Calculated properties

crystal	space group	case	measured	functional	remark	result
HgZnTe2	P63mc	-	-	DFT-PBE	-	cell volume per atom 33 Å³ per atom
hexagonal gallium telluride	P6₃/mmc	-	GaTe (P63/mmc): smallest direct gap 1.45 eV (film, optical transmission)	r2SCAN+D4	-	calculated electronic band gap 0.2 eV
monoclinic TaMo₅N₆	C2/m	-2.4% uniaxial strain along [010]	-	DFT-PBEsol	-	longest N bond length in the first coordination shell 2.209 Å; mean ε_trans 0.607 %
monoclinic ordered Ge₀.₂₅Si₀.₇₅O₂	C2	at 4 GPa	-	HSE06@PBE	-	calculated electronic band gap 6.8 eV
H	Cmmm	+0.75% shear strain between [010] and [100]	-	DFT (LDA)	doubtful: this method may have relaxed the cell to another structure than the given one	E(ε) − E(0) 0.319 meV per atom; tangential stress 0.329 GPa
rhombohedral AlFeO₃	R3c	-	-	DFT-PBEsol	not the ground state	largest local spin magnetic moment μ_spin 4.001 μB
trigonal Sc₃InGa₂N₆	P3m1	-3.6% biaxial strain in the (0001) plane, other dimensions held	-	DFT-PBEsol	without LO-TO splitting	ω_max(Γ) 719 cm^-1
orthorhombic Al₃B₅C	Amm2	-	-	SevenNet-0 (machine-learned potential)	without LO-TO splitting	ω_max(Γ) 1044 cm^-1
InAl4P2As3	R3m	+2% uniaxial strain along [0001], other dimensions held	-	PET-OMAD-S (machine-learned potential)	-	E(ε) − E(0) 3.808 meV per atom; σ (uniaxial, tension positive) 2.624 GPa
orthorhombic LaSbAs₂I₂	Pmm2	at 4 GPa	-	PBE+D3(BJ)	-	cell volume per atom 29 Å³ per atom
Mg2Cd2HgSe5	R3m	on the lattice of Mg2Cd2HgS5	-	DFT-PBEsol	-	direction-averaged hole mass mh (harmonic mean) 0.210 m₀
perovskite Ti₃AlN	-	+2% uniaxial strain along [110]	-	DFT-PBEsol	-	ρ 4.476 g/cc; average nearest-neighbor distance 2.206 Å; distance from aluminum to the closest atom in its first coordination shell 2.870 Å; longest Al bond length in the first coordination shell 2.947 Å; mean ε_trans -0.788 %
BiSbS3	-	sheet	-	DFT-HSE06	-	ionisation energy 6.2 eV
orthorhombic W₂CrO₉	Cmmm	-	-	DFT-PBEsol	-	electronic DOS in a window of about ±0.4 eV centered on the Fermi energy 0.230 states/eV per atom
ordered ZrS₀.₅SeTe₀.₅	-	free-standing 2D crystal, -1% biaxial strain in its plane	-	DFT (LDA)	doubtful	electronic DOS in a window of about ±0.2 eV centered on the Fermi energy 0.167 states/eV per atom
rhombohedral ordered Mg₀.₅Zn₀.₅O	R-3m	+2.4% uniaxial strain along [0001]	-	rigid-ion Morse (force field)	-	E(ε) − E(0) 4.717 meV per atom; σ (uniaxial, tension positive) 6.861 GPa
tetragonal ordered Ta₀.₅Nb₀.₅N	P4/mmm	-	-	DFT-PBE	without LO-TO splitting	ω_max(Γ) 455 cm^-1
PdAl	R-3m	-	-	DFT-PBEsol	-	cell volume per atom 14 Å³ per atom
WTiO4	Cmmm	+2% biaxial strain in the (010) plane	-	CHGNet 0.3.0 (machine-learned potential)	doubtful: it relaxed to a cell whose proportions differ from the given one's by over 8%	E(ε) − E(0) 8.127 meV per atom; average in-plane stress (tensile positive) 5.260 GPa
trigonal NaCaFeF₆	P-31c	-	-	DFT-r2SCAN	-	largest local spin magnetic moment μ_spin 4.290 μB
hexagonal CdSnSe₂	P-6m2	-	-	MACE-MPA-0 (machine-learned potential)	-	enthalpy of formation -0.4 eV/atom
YAl5N6	P3m1	+4.5% biaxial strain in the (11-20) plane, other dimensions held	-	HSE06@PBE	-	calculated minimum direct energy gap 3.561 eV
CsHfF3	Pm-3m	-	-	DFT-PBEsol	-	cell volume per atom 17 Å³ per atom
WMoS2Se2	Cm	+1% biaxial strain in the (100) plane	-	PET-MAD-S 1.6+D3(BJ) (machine-learned potential)	-	cell volume per atom 20 Å³ per atom